AlGaInAs₃, (112̄0) thin film, film thickness ~8 Å, plane indexed on the ordered lattice by PBE -> calculated smallest valence-to-conduction band gap at the same k-point 1.458 eV
cubic SnS₂ in Fd3̄m, No. 227, (001) slab, 5.3 Å thick film by PBE0@PBE -> calculated smallest valence-to-conduction band gap at the same k-point 2.845 eV; vs measured: bulk SnS2 (P-3m1): smallest direct gap 2.88 eV (optical measurement)
monoclinic KO₃Cl in P2₁/m, No. 11, (010) slab, 11.2 Å thick film by revTPSS -> calculated smallest valence-to-conduction band gap at the same k-point 5.559 eV; vs measured: bulk KO3Cl (P21/m): band gap 8.0 eV (reflection and photoemission yield spectra)
In2GaP3 in P3m1 by HSE06@PBE -> calculated smallest valence-to-conduction band gap at the same k-point 1.321 eV